Calculated properties

GFN1-xTB (tight binding) run on tetragonal ordered Sn₀.₁₂₅Ge₀.₈₇₅ in P4̄m2 finished: volume = 25 Å3/atom
r²SCAN run on orthorhombic ordered In₀.₂₅Al₀.₇₅P₀.₅As₀.₅ in Pmm2 finished: calculated minimum direct band gap = 1.693 eV
SevenNet-0 (machine-learned potential) run on Sr2Ge in Fm-3m, -1.5% uniaxial strain along [111] finished: volume = 37 Å3/atom [lab value: unstrained Sr2Ge (Pnma): volume 33.67 Å³/atom (diffraction)]
GGA-PBEsol run on Mg2YBiO6 in R3 finished: calculated minimum direct band gap = 2.027 eV
r²SCAN run on cubic cobalt digermanide in Fm3̄m finished: average DOS within approximately ±0.2 eV of the Fermi level = 0.430 states/eV per atom, mean magnitude of the group velocity on the Fermi surface = 6.350 10⁵ m/s
mTASK run on CdHg2Zn2Se5 in R3m finished: mh* (harmonic average over directions) = 0.260 mₑ
GGA-PBEsol run on Cd3In2GaSb3S3 in Cm finished: incompressibility = 50 GPa
HISS run on MgScPdZn in Imm2 finished: calculated band gap = 0.0 eV
GGA-PBEsol run on tetragonal AuCa₂Pd in P4/mmm finished: wavenumber of the lowest-lying optical phonon at the Brillouin zone centre (negative if imaginary) = 27.68 cm^-1, phonon contribution to the basal-plane electrical resistivity at room temperature = 11.30 micro-ohm cm, phonon-limited resistivity along the c axis at room temperature = 10.04 micro-ohm cm, electron-phonon interaction constant lambda = 0.270, 300 K electron mean free path = 13.56 nm
HSE run on tetragonal Hf₂ZnZr₃ in P4/mmm finished: average DOS within approximately ±0.2 eV of the Fermi level = 0.963 states/eV per atom
r2SCAN+SOC run on trigonal ordered Sn₀.₃₇₅Ge₀.₃₇₅Si₀.₂₅ in P3m1 finished: volume = 26 Å3/atom
HSE run on monoclinic ordered Ac₂Se₁.₅S₀.₅Te in Cm, +1% uniaxial strain along [010] finished: calculated minimum direct band gap = 3.032 eV